Computed values

InGaSe2 (space group Cm), sheet, 2 layers; optB86b-vdW; VBM depth below vacuum 5.69 eV
In<sub>3</sub>N<sub>7</sub>Sc<sub>2</sub>Y<sub>2</sub> (space group Imm2, no. 44), point defect C<sub>N</sub> (site 1 of 7), 14.3% C; PBEsol (remark: doubtful); total spin magnetic moment of the cell 0.305 Bohr magnetons; largest local magnetic moment (spin contribution) 0.123 Bohr magnetons
AlBNSb (space group P3m1, no. 156), (11-20) surface, 5.1 Å film; vdW-DF-cx (remark: doubtful: the gap is so narrow that the bands may be crossed or inverted); calculated band-gap energy 0.10 eV
AlB2-type scandium diboride; PBEsol; N(E) within ~0.4 eV of E<sub>F</sub> 0.292 states/eV per atom
Sm-type lithium, point defect v<sub>Li</sub><sup>0</sup> (site 2 of 2), 48-atom cell, from the pure elements; PBEsol; formation enthalpy 0.66 eV
BiSbSe<sub>2</sub>Te (space group R3m, no. 160), atomically thin sheet, 2 layers; PBE+D3(BJ); VBM depth below vacuum 5.30 eV
Au<sub>2</sub>In<sub>3</sub>Sb (space group R3m, no. 160), point defect v<sub>Au</sub><sup>0</sup> (next to 7 In and 1 Sb), under +2% of biaxial strain in the (0001) plane (on the ordered crystal's own axes), 24-atom cell; optB88-vdW (remark: doubtful); N(E) within ~0.4 eV of E<sub>F</sub> 0.371 states/eV per atom
Sb<sub>3</sub>ScSe<sub>2</sub>Te<sub>4</sub>, atomically thin sheet; r²SCAN; calculated maximum bandgap in the neighbourhood of the Fermi energy 1.029 eV; calculated gap between the highest occupied and lowest unoccupied levels 1.029 eV
NbSi<sub>4</sub>Ti (space group F222, no. 22), (110) surface, 6.2 Å film; LDA (remark: doubtful: it includes the strain energy of another functional's geometry); surface formation energy 2.75 J/m^2
double perovskite Ca<sub>2</sub>O<sub>6</sub>WZn; LDA (remark: doubtful); electron effective mass m* 1.25 m0
B2NP, (11-20) film, about 7 Å thick (on the ordered crystal's own axes), with As for the outermost P; PBEsol+D3; CBM depth below vacuum 4.61 eV
MgSe<sub>2</sub>Zn (space group R3m, no. 160); optB88-vdW; calculated band-gap energy 1.59 eV
N<sub>6</sub>Nb<sub>5</sub>Ta (space group R32, no. 155); MACE-MPA-0 (machine-learned potential); second-order elastic constant C<sub>44</sub> 134.4 GPa; Hill-averaged Poisson ratio 0.310
LiH (space group Fm-3m); MACE-MPA-0 (machine-learned potential); volume 8.0 A^3/atom; vs experiment: volume = 8.16 Å³/atom (diffraction)
AlGaP<sub>2</sub> (space group Pmn2<sub>1</sub>, no. 31), (100) surface, 3.8 Å film; PBE; CBM depth below vacuum 3.62 eV
AsGe<sub>2</sub>SbTe<sub>5</sub> (space group P3m1, no. 156), point defect Sb<sub>i</sub><sup>0</sup>, 36-atom cell, from the pure elements; r2SCAN+rVV10 (remark: doubtful: it includes the strain energy of another functional's geometry); formation enthalpy 1.36 eV